Calculated properties

1. Na2CoAlO4 (Pc): hybrid DFT (HSE06) theoretical Eg (direct) 3.46 eV
2. SrCaTiO4 (P4/nmm): hybrid DFT (HSE06) theoretical Eg (direct) 3.75 eV
3. hexagonal RbRaAs (P6_3/mmc): hybrid DFT (HSE06) theoretical Eg (direct) 0.90 eV
4. monoclinic Zn2Fe7O12 (C2/m): r²SCAN+U theoretical Eg (direct) 0.91 eV
5. KTaS4 (P31): DFT (r2SCAN) theoretical Eg (direct) 1.47 eV
6. triclinic NaNbO3 (P-1): DFT (r2SCAN) theoretical Eg (direct) 4.16 eV [expt.: NaNbO3 (Pbcm): smallest direct gap = 4.45 eV (295 K, spectroscopic ellipsometry)]
7. tetragonal CsTlCrGeBr6 (I4/m): hybrid DFT (HSE06) theoretical Eg (direct) 0.91 eV
8. orthorhombic Y2Zr2O7 (Amm2): hybrid DFT (HSE06) theoretical Eg (direct) 4.67 eV, theoretical Eg^SOC 4.59 eV
9. rhombohedral LiMnP (R-3m): r²SCANh theoretical Eg (direct) 1.88 eV, crystallographic density Dx 3.07 g/cm^3, formation energy ΔEcp relative to the most competing phases 20 meV/atom [expt.: LiMnP (LiMnP type, P4/nmm): density = 3.05 g/cm³ (measured density)]
10. monoclinic SrGa2TiO6 (C2/c), spin polarisation off: DFT (r2SCAN) theoretical Eg (direct) 3.86 eV
11. orthorhombic Cs2CoO3 (Cmcm): hybrid DFT (HSE06) theoretical Eg (direct) 3.06 eV, crystallographic density Dx 4.55 g/cm^3, formation energy ΔEcp relative to the most competing phases 15 meV/atom
12. Ca5VP4 (P21/m): DFT (r2SCAN) theoretical Eg (direct) 0.70 eV